Calculated properties

Q: What does rSCAN give for trigonal YGaAl2N4 (P3m1) (in the InGaAl2N4 lattice)?
A: The hole eff. mass (directional harmonic avg.) is 0.760 m_e.

Q: What does rev-vdW-DF2 give for Ti2STe3 (P3m1)?
A: The theoretical Eg is 0.00 eV.

Task: estimate the MACE-MPA-0 (machine-learned potential) result for HfZrCrN3 (P3m1).
Answer: Voigt–Reuss–Hill shear modulus 112.2 GPa, Young's modulus (Voigt–Reuss–Hill average) 289.7 GPa, C11 396.9 GPa, C12 164.1 GPa, C13 152.7 GPa and C33 354.5 GPa

Q: What does DFT-PBE give for a two-dimensional (2D) nanosheet of indium(III) telluride (In2Te3) (in the Sb2Te3 lattice)?
A: The mean nearest-neighbour distance is 2.967 Å, the distance between the outermost atomic planes is 7.032 Å and the average distance from the In site to its 6 nearest neighbors is 3.055 Å.

Task: estimate the DFT-PBEsol result for rhombohedral InBSb2 (R3m).
Answer: atomic volume 25.6 Å³ per atom

Q: What does DFT-PBEsol give for rhombohedral CdSrNF (R3m)?
A: The calculated density is 5.573 g/cm^3, the mean nearest-neighbour distance is 2.354 Å, the cell length a is 3.705 Å, the cell length c is 17.52 Å and the average distance from the Cd site to its 3 nearest neighbors is 2.277 Å.

Task: estimate the DFT-PBE result for monoclinic Sc4InGaN6 (C2/m) (ε_biax = -4.5% in the (001) plane, all other strains zero).
Answer: mean in-plane stress (negative in compression) -26.77 GPa

Q: What does PET-MAD-S 1.6 (machine-learned potential) give for alpha-diplatinum silicide (+2.4% (110) biaxial strain) (remark: doubtful)?
A: The E_strained − E_unstrained is 13.28 meV atom⁻¹ and the mean in-plane stress (negative in compression) is 6.041 GPa.

Q: What does DFT-PBE give for L12 YIn3?
A: The electronic density of states near the Fermi level (within about 0.2 eV) is 0.463 states/eV per atom, the Voigt–Reuss–Hill shear modulus is 25.36 GPa, the Young's modulus (Voigt–Reuss–Hill average) is 66.02 GPa, the C11 is 86.91 GPa, the C12 is 39.83 GPa and the C44 is 26.64 GPa.

Task: estimate the SevenNet-l3i5 (machine-learned potential) result for rhombohedral TiAl3O6 (R3).
Answer: frequency of the lowest Γ-point optical mode (negative values denote imaginary frequencies) 233.3 cm-1

Q: What does EDIP (force field) give for cubic silicon (Si) (Ia-3) (+1% (001) biaxial strain)?
A: The frequency of the lowest Γ-point optical mode (negative values denote imaginary frequencies) is 74.14 cm-1.

Task: estimate the MACE-MPA-0+D3(BJ) (machine-learned potential) result for Mo4S7Se (P3m1) (-1% biaxial strain in the (0001) plane).
Answer: E_strained − E_unstrained 4.057 meV atom⁻¹ and mean in-plane stress (negative in compression) -3.684 GPa

Task: estimate the SevenNet-l3i5+D3(BJ) (machine-learned potential) result for Zr6TiGeO16 (C2) (-1.2% biaxial strain in the (001) plane).
Answer: E_strained − E_unstrained 1.353 meV atom⁻¹ and mean in-plane stress (negative in compression) -1.819 GPa

Task: estimate the PBE+U result for hexagonal Ba3Re2NiO9 (P6_3/mmc).
Answer: cell length a 5.856 Å and cell length c 14.05 Å

Q: What does DFT-PBEsol give for cubic copper monotelluride (CuTe) (F-43m)?
A: The atomic volume is 24.2 Å³ per atom.
Experimentally, CuTe (Pmmn) has a volume of 21.37 Å³/atom (diffraction).

Q: What does SevenNet-l3i5 (machine-learned potential) give for orthorhombic lanthanum lutetium oxide (under uniaxial strain of -1.5% in the [010] direction)?
A: The E_strained − E_unstrained is 1.643 meV atom⁻¹ and the σ_uniaxial (tensile > 0) is -2.414 GPa.

Q: What does DFT (LDA) give for PbCd4S4Se (I-4m2) (+1.5% biaxial strain in the (100) plane) (remark: doubtful)?
A: The hole eff. mass (directional harmonic avg.) is 1.447 m_e.

Task: estimate the DFT-PBE result for orthorhombic Ir3O8 (Cmmm).
Answer: ΔHf -0.44 eV per atom

Q: What does DFT-r2SCAN give for orthorhombic MnPtTe2 (Pmma) (under uniaxial strain of +1% in the [100] direction) (remark: doubtful: it relaxed to a cell whose proportions differ from the given one's by over 8%)?
A: The atomic volume is 22.9 Å³ per atom.

Task: estimate the DFT-PBE result for TiO2 (P3221).
Answer: atomic volume 20.2 Å³ per atom
As measured, TiO2 (P42/mnm) has a volume of 10.41 Å³/atom (diffraction).

Task: estimate the DFT-r2SCAN result for 10H-silicon carbide (P3m1) (pressurized to 5 GPa).
Answer: electron band mass 0.46 m_e
In the lab, SiC (phase not stated) at ambient pressure shows an electron mass of 0.6 m_e.

Q: What does DFT (LDA) give for CdMg5Te6 (C2) (+2% uniaxial strain along [010])?
A: The theoretical lowest direct bandgap is 1.123 eV.

Task: estimate the RPBE result for tetragonal ordered Zr0.5Ti0.5O2 (P-4m2) (pressurized to 6 GPa).
Answer: theoretical Eg 2.44 eV
Experimentally, Zr0.5Ti0.5O2 (alloy, Pbcn) at ambient pressure has a band gap of 3.65 eV (diffuse reflectance at room temperature).

Task: estimate the PET-OMat-S (machine-learned potential) result for CdZnSeTe (Pmm2).
Answer: atomic volume 29.7 Å³ per atom

Task: estimate the DFT-r2SCAN result for trigonal Cu2GaAlO4 (P-3m1).
Answer: electron band mass 0.55 m_e

Q: What does DFT-r2SCAN give for CoVSe4 (Cmmm) (at 5 GPa)?
A: The electronic density of states near the Fermi level (within about 0.2 eV) is 0.601 states/eV per atom.

Q: What does DFT-PBEsol give for LaLuAl2O6 (R32)?
A: The theoretical lowest direct bandgap is 4.880 eV.

Task: estimate the mBJ result for trigonal lithium thiogallate (LiGaS2) (P3m1).
Answer: electron band mass 0.30 m_e

Task: estimate the DFT-PBEsol result for a sheet of W2Mo2S7Se (remark: doubtful).
Answer: conduction band minimum below the vacuum level 4.01 eV

Q: What does rev-vdW-DF2 give for 3R graphite (carbon) (initial symmetry R-3m, configuration 2)?
A: The calculated density is 2.288 g/cm^3, the mean nearest-neighbour distance is 1.425 Å, the cell length a is 2.468 Å, the cell length c is 9.913 Å and the d_min(C–any atom) is 1.425 Å.
When it is measured, a = 2.461, c = 10.062 Å (rhombohedral graphite). When C (phase not stated) is measured, the density is 3.52 g/cm³ (denser of two forms listed).

Task: estimate the DFT (LDA) result for trigonal Ag3In (P-3m1) (+2.4% (0001) biaxial strain).
Answer: frequency of the lowest Γ-point optical mode (negative values denote imaginary frequencies) 56.91 cm-1

Q: What does DFT-PBEsol give for orthorhombic GeZrO4 (Cmmm)?
A: The hole eff. mass (directional harmonic avg.) is 1.732 m_e.